Computed values

We ran HSE06 on KH$_{2}$PO$_{3}$S in Cm, monoclinic and found that its calculated minimum direct band gap is 6.05 eV.
We ran HSE06 on Li3FeIn2O6 in C2/m and found that its formation energy is -1.78 eV atom⁻¹.
We ran DD-r²SCANH with spin-orbit coupling on Sr$_{6}$Y$_{2}$Al$_{4}$O$_{15}$ in P2/c, monoclinic and found that its minimum direct energy gap less the fundamental gap with the dielectric-dependent hybrid DD-r²SCANH is 0.00 eV.
We ran AFQMC on the volume (with the RPA's size correction) on Li2ThN2 in P-3m1 and found that its bulk modulus from auxiliary-field quantum Monte Carlo is 114.7 GPa, its equilibrium volume V$_{0}$ from auxiliary-field QMC is 13.09 Å3/atom and its AFQMC volume correction is 0.7 %. Measurements on Li2ThN2 (P-3) find a volume of 13.11 Å³/atom (diffraction).
We ran PBEsol+DMFT at 600 K with no U on the anions on MgFeGaO$_{4}$ in Imma, orthorhombic (double counting: following, bands: pbesol, kelvin: 600) and found that its share of the density of states projected onto magnetic ions at the poorer gap edge in dynamical mean-field theory (0 if there is no gap or a wide band sets it) is 0.00 %.
When rock-salt yttrium monosulfide is calculated with r2SCAN, the volume is 21.1 Å3/atom. As measured, YS (Fm-3m) has a volume of 20.65 Å³/atom (diffraction).
We ran r²SCAN+rVV10 on Pb$_{2}$SeS in R$\bar{3}$m, rhombohedral and found that its shear modulus is 31.6 GPa and its Young's modulus is 80 GPa.
We ran HSE06 on monoclinic yttrium(III) oxide in C2/m, monoclinic and found that its calculated minimum direct band gap is 5.82 eV. Experiment gives Y2O3 (Ia-3) an optical gap of 5.61 eV (polycrystal, Tauc analysis of the UV absorption edge).
We ran r2SCAN on the (111) surface of Lu6Ge4O17 in P2/c and found that its surface formation energy is 1.27 J/m2.
We ran r2SCAN on the (111) TiMoB surface in Cmcm, orthorhombic and found that its surface formation energy is 2.89 J/m2.
When YRh$_{5}$ in P6/mmm, hexagonal is calculated with r2SCAN, the volume is 16.6 Å3/atom. When it is measured, the volume is 16.38 Å³/atom (diffraction).
We ran r2SCAN on Ca2ScNbO6 in P21/c and found that its volume is 12.2 Å3/atom.
When the (0001) NaNbO$_{2}$ surface in P6$_{3}$/mmc, hexagonal is calculated with r2SCAN, the IP is 2.73 eV.
We ran PBEsol+DMFT at 600 K, paramagnetic on K$_{2}$Cu$_{3}$Ge$_{5}$O$_{14}$ in P$\bar{1}$, triclinic and found that its largest equal-time local moment along one axis in DMFT is 0.94 Bohr magnetons and its max. long-lived local moment m$_{z}$ (DMFT, PM phase) is 0.90 Bohr magnetons.
We ran r²SCAN+U on bunsenite (nickel monoxide) and found that its net magnetic moment μ is 0.00 μ_B/atom.
When Ag$_{3}$ZrTe$_{4}$ in Pm, monoclinic is calculated with derived from r²SCAN and from the RPA on the volume (on r²SCAN's orbitals), the RPA contraction is 3.3 %.
When Fe13Ga3 in Amm2 is calculated with PBEsol+DMFT at 600 K with a fixed double counting, paramagnetic, the E$_{g}$ (DMFT, paramagnetic) is 0.0 eV, the largest equal-time local moment along one axis in DMFT is 2.60 Bohr magnetons and the max. long-lived local moment m$_{z}$ (DMFT, PM phase) is 2.30 Bohr magnetons.
We ran the RPA on the volume (on r²SCAN's orbitals) on ferroelectric lithium tantalate and found that its RPA equilibrium volume is 10.44 Å3/atom. In the lab, it shows a volume of 10.57 Å³/atom (293 K, diffraction).
We ran r2SCAN on the (301) La$_{2}$InGe$_{2}$ surface in P4/mbm, tetragonal and found that its surface formation energy is 0.89 J/m2.
When Ba$_{2}$MgH$_{6}$ in P$\bar{3}$m1, trigonal is calculated with r2SCAN, the formation energy is -0.57 eV atom⁻¹.
When scandium oxysulfide in P6$_{3}$/mmc, hexagonal is calculated with HSE06, the calculated minimum direct band gap is 3.79 eV.
We ran r2SCAN on indium bismuthide in P4/nmm, tetragonal and found that its net magnetic moment μ is 0.00 μ_B/atom.
When ilmenite-type ZnTiO3 in R-3 is calculated with r²SCAN+U+rVV10, the density ρ is 5.23 g/cm³ and the E$_{hull}$ (compound itself excluded from the hull) is -1 meV/atom. Experimentally, it has a density of 5.12 g/cm³ (298 K).
When A15 V$_{3}$Al is calculated with r2SCAN, the density ρ is 5.26 g/cm³, the E$_{hull}$ (compound itself excluded from the hull) is 96 meV/atom, the cohesive energy (E$_{coh}$) is 4.58 eV atom⁻¹ and the total DOS at the Fermi energy is 0.90 per eV per atom.
We ran r²SCAN+rVV10 on AlSb$_{2}$S$_{4}$Br in C2/m, monoclinic and found that its density ρ is 4.31 g/cm³, its E$_{hull}$ (compound itself excluded from the hull) is 28 meV/atom and its cohesive energy (E$_{coh}$) is 3.56 eV atom⁻¹.
When the (100) LaIn$_{2}$Br$_{5}$ surface in Pnma, orthorhombic is calculated with r2SCAN, the surface formation energy is 0.14 J/m2.
When theta-aluminium oxide is calculated with r2SCAN, the density ρ is 3.62 g/cm³ and the cohesive energy (E$_{coh}$) is 6.43 eV atom⁻¹. Experimentally, Al2O3 (C2/m) has a density of 3.56 g/cm³ (θ, monoclinic). Experimentally, Al2O3 (phase not stated) has a cohesive energy of 3076 kJ/mol (298.15 K, enthalpy of atomisation at 298 K).
We ran r2SCAN on antiperovskite Ce3AlN in Pm-3m and found that its density ρ is 6.39 g/cm³, its E$_{hull}$ (compound itself excluded from the hull) is -25 meV/atom, its cohesive energy (E$_{coh}$) is 4.94 eV atom⁻¹ and its total DOS at the Fermi energy is 0.87 per eV per atom.
We ran r²SCAN+U on GeV$_{2}$O$_{6}$ in P$\bar{1}$, triclinic and found that its shear modulus is 70 GPa and its Young's modulus is 182 GPa.
When the (081) surface of V5B6 in Cmmm is calculated with r2SCAN, the surface formation energy is 3.59 J/m2.
We ran r²SCAN+U on TaWO$_{5}$ in C2/c, monoclinic and found that its formation energy is -2.63 eV atom⁻¹.
We ran HSE06 on TlY(BO$_{3}$)$_{2}$ in R$\bar{3}$, rhombohedral and found that its volume is 11.7 Å3/atom.